Computed values

formula & symmetry & theory & bulk modulus B$_{0}$ [GPa] & measured \\
\hline
SrLaGe3 & I-42d & DFT-r2SCAN & 54 & - \\
CuCd2O3 & Immm & r²SCAN+U & 147 & - \\
Be$_{23}$Si$_{5}$N$_{22}$ & Pm, #6 & DFT-r2SCAN & 228 & - \\
Re$_{3}$WC$_{4}$ & P$\bar{6}$m2, #187 & DFT-r2SCAN & 428 & - \\
IrP$_{2}$ & P2$_{1}$/c, #14 & r²SCAN+rVV10 & 213 & - \\
Al$_{3}$Pt$_{2}$Si & Pn$\bar{3}$m, #224 & DFT-r2SCAN & 155 & - \\
TaCo$_{2}$Ge & P6$_{3}$/mmc, #194 & DFT-r2SCAN & 209 & - \\
Cs$_{4}$AgCuHF$_{9}$ & Pmmm, #47 & r²SCAN+U+rVV10 & 26 & - \\
V2CS2 & P-3m1 & DFT-r2SCAN & 57 & - \\
Rh$_{5}$CoFe$_{6}$ & Immm, #71 & DFT-r2SCAN & 210 & - \\
Cd$_{6}$TeSe$_{5}$ & Pmm2, #25 & r²SCAN+rVV10 & 52 & - \\
Cr$_{3}$Ti$_{2}$HfGe$_{3}$ & Pnma, #62 & DFT-r2SCAN & 118 & - \\
GaInMn$_{6}$Zr$_{2}$Hf$_{2}$ & P$\bar{3}$m1, #164 & DFT-r2SCAN & 91 & - \\
Fe5O8 & P43212 & r²SCAN+U & 147 & - \\
TiSb2 & I4/mcm & r²SCAN+D4 & 97 & bulk modulus 91 GPa (CuAl2-type, resonant ultrasound spectroscopy) \\
Hf3Nb2Fe5Sb5 & Imm2 & DFT-r2SCAN & 138 & - \\